Computed values

crystal, space group, case, functional, volume [Å³ per atom], experiment
orthorhombic VO (vanadium(II) oxide), "Pmmn, no. 59", -, r²SCAN+U+rVV10, 10, VO (Fm-3m): volume = 8.74 Å³/atom (diffraction)
orthorhombic Sn16O31, "Fmm2, no. 42", nonmagnetic calculation, r2SCAN, 12, -
Y2O2(TeO3), P21/c, -, r2SCAN, 16, -
D0a Ni3Mo, -, -, r2SCAN, 12, volume = 11.90 Å³/atom (diffraction)